Computed values

Ga3In4As4Sb3 (space group R3m), -1% biaxial strain in the (0001) plane by MACE-MPA-0 (machine-learned potential) -> atomic volume 29 Å³/atom
MgHg2STe2 (space group Cm), at 2 GPa by PET-OMAD-S (machine-learned potential) -> atomic volume 29 Å³/atom
hexagonal Ni<sub>7</sub>CuIn<sub>4</sub> (space group P-6m2) by r²SCAN -> atomic volume 14 Å³/atom
rhombohedral Sn<sub>5</sub>S<sub>2</sub>Se<sub>2</sub>Te (space group R3m) by r²SCAN -> atomic volume 28 Å³/atom
hexagonal Ti<sub>3</sub>Cu<sub>4</sub>SiGe (space group P-62c) by PET-OMAD-S (machine-learned potential) -> atomic volume 14 Å³/atom
orthorhombic CsNaPdSe<sub>2</sub> (space group Imm2) by HSE06 -> atomic volume 30 Å³/atom
cubic TiAg<sub>2</sub>Al (space group Fm-3m) by HSE06 -> atomic volume 16 Å³/atom
Hf3Cr2C2N3 (space group I4mm) by PET-OMat-S (machine-learned potential) -> atomic volume 11 Å³/atom
hexagonal MnS (manganous sulfide) (space group P6<sub>3</sub>/mmc) by LDA (remark: not the ground state) -> atomic volume 12 Å³/atom; vs measured: MnS (F-43m): volume 21.95 Å³/atom (diffraction)
Pb2SiO4 (space group Pnma), at 7.5 GPa by SevenNet-0 (machine-learned potential) -> atomic volume 14 Å³/atom; vs measured: Pb2SiO4 (C2) at ambient pressure: volume 16.01 Å³/atom (diffraction)
tetragonal Pd<sub>5</sub>CuAg<sub>4</sub> (space group P4/mmm) by PET-OMat-S (machine-learned potential) -> atomic volume 16 Å³/atom
TiPt2Al (space group P4/mmm) by EAM (force field) (remark: doubtful: it relaxed to a cell whose proportions differ from the given one's by over 8%) -> atomic volume 16 Å³/atom
α-perfluoromethane (space group C2/c), at 2 GPa by SevenNet-0+D3(BJ) (machine-learned potential) -> atomic volume 12 Å³/atom; vs measured: CF4 (C2/c) at ambient pressure: volume 13.28 Å³/atom (diffraction)
orthorhombic Sr<sub>4</sub>TiRuO<sub>8</sub> (space group Cmmm) by r²SCAN -> atomic volume 14 Å³/atom
tetragonal CaAg<sub>2</sub>Si<sub>2</sub> (space group I4/mmm), -1.2% biaxial strain in the (100) plane by PBEsol -> atomic volume 18 Å³/atom
rhombohedral YNiCuZn (space group R3m), +2% uniaxial strain along [11-20] by SOGGA11 -> atomic volume 19 Å³/atom
monoclinic Ba<sub>2</sub>CaMgCd<sub>2</sub>P<sub>2</sub>As<sub>2</sub> (space group Cm) by PBEsol -> atomic volume 25 Å³/atom
bcc sulfur(VI) fluoride, at 6 GPa by PET-OMAD-S+D3(BJ) (machine-learned potential) -> atomic volume 11 Å³/atom; vs measured: SF6 (C2/m) at ambient pressure: volume 12.64 Å³/atom (diffraction)
bcc copper by BEEF-vdW -> atomic volume 12 Å³/atom; vs measured: Cu (Fm-3m): volume 11.50 Å³/atom (diffraction)
monoclinic NbVMo<sub>4</sub> (space group P2<sub>1</sub>/m) by r²SCAN -> atomic volume 16 Å³/atom
tetragonal Ba<sub>2</sub>CuO<sub>2</sub>F<sub>2</sub> (space group I4/mmm), at 8 GPa by PBEsol -> atomic volume 14 Å³/atom
trigonal Cd<sub>4</sub>HgZnTe<sub>6</sub> (space group P3m1), +3% uniaxial strain along [0001] by HSE06 -> atomic volume 35 Å³/atom
C8H6N2S6 (space group P21/c), at 0.5 GPa by rVV10 -> atomic volume 13 Å³/atom; vs measured: C8H6N2S6 (P21/c) at ambient pressure: volume 13.60 Å³/atom (150 K, diffraction)
MgRuIn (space group Amm2) by HSE06 -> atomic volume 17 Å³/atom